Cd5S4Se (space group R3m) by DFT (PBEsol) (remark: without LO-TO splitting) -> highest phonon wavenumber at q = 0 (without LO–TO splitting) 293 cm-1
Sc2CuAl (space group Amm2) by DFT (PBEsol) -> formation energy from the elements -0.31 eV per atom
CsRb2NaF4 (space group Imm2) by r²SCAN+D3(BJ) -> mean atomic volume 21.2 Å^3/atom
MoPAs (space group Cmc21), -2.25% biaxial strain in the (001) plane by r2SCAN meta-GGA -> a 3.131 Å, unit-cell parameter b 11.25 Å, c lattice constant 5.238 Å, calculated density 7.265 g cm⁻³, average nearest-neighbor distance ⟨d_NN⟩ 2.338 Å, shortest P nearest-neighbour distance 2.284 Å
TiPt2S2Se4 (space group P3m1), at 4 GPa by r²SCAN+D3(BJ) (remark: without LO-TO splitting) -> highest phonon wavenumber at q = 0 (without LO–TO splitting) 340 cm-1
HfAuZn₂ (space group No. 225) by SCAN+rVV10 -> density of states within about 0.2 eV of the Fermi energy 0.512 states/eV per atom, mean Fermi velocity ⟨v_F⟩ 4.547 10⁵ m/s
Na₂NiSnTe₄ (space group No. 82) by HSE06 hybrid DFT -> formation energy from the elements -0.52 eV per atom
Hf₂VSe₄Te₂ (space group No. 156) by rVV10+SOC -> density of states within about 0.2 eV of the Fermi energy 0.433 states/eV per atom, maximum local spin moment 1.399 μ_B, largest magnitude of the atomic orbital moment μ_L 0.034 μ_B
LaLu3Se4F4 (space group Imm2) by r2SCAN meta-GGA (remark: without LO-TO splitting) -> highest phonon wavenumber at q = 0 (without LO–TO splitting) 381 cm-1
ordered Sn₀.₅Ge₀.₅S₀.₅Se₀.₅ (space group No. 160), biaxial ε_∥ = +4.5%, (0001) plane by HSE06 hybrid DFT -> calculated band gap 0.56 eV
CsAgBr2 (space group R-3m) by DFT-LDA -> arithmetic mean of the Voigt and Reuss shear moduli 9.18 GPa, Hill-averaged Young's modulus 25.55 GPa, elastic constant C11 45.68 GPa, elastic constant C12 36.08 GPa, elastic constant C13 33.87 GPa
KNaZn2P2 (space group P-3m1) by DFT (PBEsol) -> mean atomic volume 21.6 Å^3/atom
ordered Sn₀.₅Ge₀.₂₅Si₀.₂₅ (space group No. 156), +1.5% biaxial strain in (112̄0), no Poisson relaxation by DFT-LDA -> density of states within about 0.2 eV of the Fermi energy 0.254 states/eV per atom, mean Fermi velocity ⟨v_F⟩ 4.425 10⁵ m/s
orthorhombic strontium zirconate (space group No. 62), biaxial ε_∥ = +2%, (001) plane by r2SCAN meta-GGA -> calculated lowest direct bandgap 4.129 eV
La₆N₂O₂Se₃S (space group No. 8) by r2SCAN meta-GGA (remark: doubtful) -> direction-averaged hole mass m_h (harmonic mean) 1.535 mₑ
Cs₂CaH₂F₂ (space group No. 139), under 4 GPa by r2SCAN meta-GGA -> minimum optical phonon frequency ω_min at the Γ point (imaginary modes negative) 58.04 cm-1, relative permittivity ε_r (electronic contribution, averaged over directions) 2.815, zero-frequency electronic refractive index (directional average) 1.678, n_e − n_o -0.011
SnSi3O8 (space group P1) by DFT (PBEsol) (remark: doubtful: the cell and its end members may not have kept one structure) -> SnO₂–SiO₂ mixing energy (I4̄ endmembers as reference) 13.49 meV/atom
Mg₅HgO₆ (space group No. 38) by PET-MAD-S 1.6+D3(BJ) (machine-learned potential) -> minimum optical phonon frequency ω_min at the Γ point (imaginary modes negative) 30.88 cm-1
MgBi₂O₆ (space group No. 12) by HSE06 hybrid DFT -> mean atomic volume 13.6 Å^3/atom
TiCoAl (space group No. 107), uniaxially strained by -0.5% along [001] by HSE06 hybrid DFT -> density of states within about 0.2 eV of the Fermi energy 0.556 states/eV per atom, mean Fermi velocity ⟨v_F⟩ 3.105 10⁵ m/s, ΔE vs. the undeformed cell 0.168 meV/atom, uniaxial normal stress (compression negative) -0.769 GPa
Co₇Al (space group No. 225), uniaxially strained by +1.5% along [001] by PBEsol+SOC -> density of states within about 0.2 eV of the Fermi energy 1.398 states/eV per atom, maximum local spin moment 1.581 μ_B, largest magnitude of the atomic orbital moment μ_L 0.080 μ_B
post-perovskite magnesium metagermanate by r2SCAN meta-GGA -> calculated band gap 3.68 eV [observed: MgGeO3 (Pbca): optical gap 5.68 eV (polycrystal, 295 K, diffuse reflectance)]
ZrPd₃Au₂ (space group No. 65), biaxial ε_∥ = -2%, (001) plane by MACE-MPA-0 (machine-learned potential) -> minimum optical phonon frequency ω_min at the Γ point (imaginary modes negative) 84.40 cm-1
InAl₅As₃Bi₃ (space group No. 156) by SevenNet-l3i5 (machine-learned potential) -> elastic constant C44 14.26 GPa, Voigt-Reuss-Hill Poisson ratio ν_VRH 0.343, v_L (polycrystal) 3.504 km/s, isotropic aggregate V_S 1.714 km/s, Debye temperature derived from elastic moduli 185.3 K
Mg₂AlBiO₆ (space group No. 146) by DFT (PBEsol) -> minimum optical phonon frequency ω_min at the Γ point (imaginary modes negative) 192.4 cm-1, relative permittivity ε_r (electronic contribution, averaged over directions) 4.816, zero-frequency electronic refractive index (directional average) 2.194, n_e − n_o 0.041
HfTiNb8 (space group Cmmm), +4.5% biaxial strain in the (010) plane, other dimensions held by DFT (PBEsol) (remark: without LO-TO splitting) -> highest phonon wavenumber at q = 0 (without LO–TO splitting) 198 cm-1
KBiSe2 (space group R3m), at 4.5 GPa by r2SCAN meta-GGA -> static relative permittivity 26.6
ZnAlSbTe (space group R3m) by rSCAN (remark: doubtful: it includes the strain energy of another functional's geometry) -> formation energy from the elements -0.41 eV per atom
Mo₃Al₂GaSb₃ (space group No. 42) by r²SCAN+SOC -> density of states within about 0.4 eV of the Fermi energy 0.149 states/eV per atom, MoAlSb–MoGaSb mixing energy (I4mm endmembers as reference) 1.913 meV/atom
Sc₂SbSe (space group No. 123) by DFT-LDA -> minimum optical phonon frequency ω_min at the Γ point (imaginary modes negative) 67.65 cm-1
VIr (space group No. 141), in the TaIr lattice by HSE06 hybrid DFT -> density of states within about 0.2 eV of the Fermi energy 0.576 states/eV per atom, mean Fermi velocity ⟨v_F⟩ 3.832 10⁵ m/s
CaPb4Se5 (space group I4/m) by DFT (PBEsol) -> direction-averaged hole mass m_h (harmonic mean) 0.264 mₑ, arithmetic mean of the Voigt and Reuss shear moduli 29.26 GPa, Hill-averaged Young's modulus 74.20 GPa, elastic constant C11 117.1 GPa, elastic constant C12 28.31 GPa, elastic constant C13 13.57 GPa